Simulation summary

hybrid DFT (HSE06) gives rhombohedral LiMnP (R-3m, No. 166) a theoretical band gap of 1.9 eV. hybrid DFT (HSE06) gives AgBiSCl2 (Cmcm) a theoretical band gap of 2.0 eV. DFT (r2SCAN) gives cristobalite-type boron arsenate a theoretical band gap of 5.5 eV. r²SCAN+rVV10 gives hexagonal ArZrCl3 (P6_3/mmc, No. 194) (no spin) a theoretical band gap of 0.0 eV. hybrid DFT (HSE06) gives orthorhombic gallium(I) iodide (GaI) (Cmcm, No. 63) a theoretical band gap of 2.0 eV. DFT (r2SCAN) predicts that Li7Lu3Ir2 (P4/mmm) has a theoretical band gap of 0.0 eV. hybrid DFT (HSE06) gives Sr2SnO4 (Cmce) a theoretical band gap of 4.6 eV. When it is measured, the optical gap is 4.6 eV (roughly, at an unstated temperature, by optical absorption). r²SCAN+rVV10 predicts that K4CdSb2 (R-3m) has a theoretical band gap of 1.1 eV. an optimally tuned hybrid with spin-orbit coupling predicts that monoclinic Ga4AlSbP4 (Cm, No. 8) has a theoretical band gap of 1.6 eV. DFT (r2SCAN) predicts that tetragonal LaCdSbO (P4/nmm, No. 129) has a theoretical band gap of 1.1 eV. DFT (r2SCAN) gives tetragonal K2TlClF4 (P4/mmm, No. 123) a theoretical band gap of 1.4 eV. hybrid DFT (HSE06) predicts that monoclinic Na3LuI6 (C2, No. 5) has a theoretical band gap of 4.4 eV. hybrid DFT (HSE06) gives trigonal potassium monoxide (K2O) (P-3m1, No. 164) a theoretical band gap of 2.2 eV. GW (G0W0 from r²SCAN) predicts that BaZnF4 (Cmc21) has a theoretical band gap of 8.9 eV. hybrid DFT (HSE06) gives orthorhombic Na2TiAs2 (Ibam, No. 72) a theoretical band gap of 0.7 eV. optB86b-vdW gives orthorhombic indium oxide bromide (InOBr) (Pmmn, No. 59) a theoretical band gap of 2.0 eV.